With r²SCAN, we obtain for Gd$_{2}$Ge$_{2}$O$_{7}$ [No. 1] a C$_{11}$ of 226 GPa, a C$_{12}$ of 84.4 GPa, a C$_{13}$ of 78.1 GPa, a C$_{22}$ of 178 GPa, a C$_{23}$ of 107 GPa and a C$_{33}$ of 203 GPa. Calculations on the Mg-Ni-In compound Mg$_{3}$Ni$_{4}$In$_{2}$ [No. 164] with r²SCAN yield an interband contribution to ε$_{2}$ at 0.5 eV of 36, an interband contribution to ε$_{2}$ at 0.75 eV of 14, an interband contribution to ε$_{2}$ at 1 eV of 13, an interband contribution to ε$_{2}$ at 1.25 eV of 15, an interband contribution to ε$_{2}$ at 1.5 eV of 13 and an interband contribution to ε$_{2}$ at 2 eV of 9.3. With r²SCAN, we obtain for Sc3Ga2Al [Cmmm] an interband contribution to ε$_{2}$ at 3 eV of 16 and an interband contribution to ε$_{2}$ at 5 eV of 7.6. Measurements on MgZn3Te4 (alloy, F-43m) find a band gap of 2.4 eV (UV-vis-NIR transmittance). Calculations on MgZn$_{3}$Te$_{4}$ (magnesium zinc telluride) [No. 121] with HSE yield a calculated lowest direct bandgap of 2.46 eV, a calculated E$_{g}$ (with SOC) of 2.16 eV and a calculated minimum direct band gap with spin-orbit coupling of 2.16 eV. With r²SCAN, we obtain for TiSnO$_{4}$ (titanium tin oxide) [No. 109] an ab-plane hole mass of 1.6 m0 and a m$_{h}$* along c of 2.3 m0. With r²SCAN, we obtain for LaRuGe [P4/nmm] a formation energy per atom of -0.74 eV atom⁻¹. With r²SCAN, we obtain for the Mg-Ag compound MgAg$_{3}$ [No. 194] an interband contribution to ε$_{2}$ at 0.5 eV of 31, an interband contribution to ε$_{2}$ at 0.75 eV of 18, an interband contribution to ε$_{2}$ at 1 eV of 35, an interband contribution to ε$_{2}$ at 1.25 eV of 27, an interband contribution to ε$_{2}$ at 1.5 eV of 10 and an interband contribution to ε$_{2}$ at 2 eV of 3.2. Calculations on Ac$_{2}$InSbO$_{7}$ [No. 74] with r²SCAN yield a Sb–O nearest-neighbor distance of 2.00 Å, an In–O nearest-neighbor distance of 2.16 Å and an Ac–O nearest-neighbor distance of 2.36 Å.